DFT results

wurtzite Si0.5Ge0.5 by DFT (LDA) => volume per atom 20.8 A^3/atom
YAl5N6 (space group No. 164), at 4 GPa by DFT-r2SCAN => volume per atom 9.1 A^3/atom
YSc2N3 (space group No. 11) by DFT (LDA) => volume per atom 11.9 A^3/atom
PtCu3Al8 (space group No. 21) by EAM (force field) => volume per atom 16.0 A^3/atom
Cs2AgSbCl6 double perovskite (space group Fm-3m) by PET-OMat-S (machine-learned potential) => volume per atom 31.8 A^3/atom [experimental value: volume 30.32 Å³/atom (213 K, diffraction)]
CdGeS2 (space group No. 140), +3.6% biaxial strain in the (001) plane by optB88-vdW => volume per atom 28.2 A^3/atom
hexagonal BaTiS3 (space group No. 194) by SevenNet-0+D3(BJ) (machine-learned potential) => volume per atom 22.3 A^3/atom [experimental value: volume 22.92 Å³/atom (diffraction)]
AgLi2N (space group P4/mmm) by SevenNet-0 (machine-learned potential) => volume per atom 16.7 A^3/atom
ordered Sc0.5In0.5N (space group No. 123) by DFT-PBEsol => volume per atom 11.9 A^3/atom
CdSiMoO6 (space group No. 149), +3.6% uniaxial strain along [1-100] by BLYP => volume per atom 12.2 A^3/atom
TiTaSi2 (space group No. 25) by DFT-PBEsol => volume per atom 14.9 A^3/atom
TiGe3O8 (space group No. 71) by DFT-PBE => volume per atom 10.0 A^3/atom
ordered PdNi3Ge3.5Si0.5 (space group No. 6), -0.5% biaxial strain in the (001) plane by DFT-PBEsol => volume per atom 13.6 A^3/atom
Pb2SiSe4 (space group No. 14), +1% uniaxial strain along [001] by MACE-MPA-0 (machine-learned potential) => volume per atom 31.0 A^3/atom [experimental value: unstrained Pb2SiSe4 (P21/c): volume 27.97 Å³/atom (diffraction)]
TaV2N3 (space group No. 187) by DFT-PBEsol => volume per atom 9.2 A^3/atom
Se (space group P3121), +1% uniaxial strain along [11-20] by r2SCAN+D3(BJ) (remark: doubtful: it relaxed to a cell whose proportions differ from the given one's by over 8%) => volume per atom 26.9 A^3/atom [experimental value: unstrained Se (P3221): volume 27.10 Å³/atom (diffraction)]